First-principles data

GGA-PBEsol run on YP (Fm-3m) finished: calculated density = 4.525 g/cm³, mean nearest-neighbour distance = 2.802 Å, lattice parameter a = 5.604 Å, average P-site bond length (6 nearest neighbors) = 2.802 Å [experiment: density = 4.32 g/cm³ (X-ray), a = 5.662 Å (diffraction)]